tetragonal BaAl2PbO6 (P4/mmm); PBEsol; calculated E_gap 0.00 eV
WC-type molybdenum monocarbide, +0.75% shear deformation between [1-100] and [11-20]; PW91; calculated E_gap 0.00 eV [experimental value: unstrained MoC (phase not stated): band gap = 0 eV (a metal, no gap)]
theophrastite (H2NiO2); HSE06; calculated E_gap 4.57 eV [experimental value: band gap = 3.5 eV (powder, UV-Vis diffuse reflectance edge)]
trigonal TiCrC (P3m1); PBE; calculated E_gap 0.00 eV
tetragonal BaFe2PbO6 (P4/mmm); HSE03; calculated E_gap 0.00 eV
rhombohedral In4C2TeSe (R3m); PBEsol; calculated E_gap 0.00 eV
Sr4ZrTi3O12 (Pmmm), +1% biaxial strain in the (010) plane; PBE; calculated E_gap 1.95 eV
CaSrZr2O6 (P4/mmm), at 5 GPa; PBEsol; calculated E_gap 3.33 eV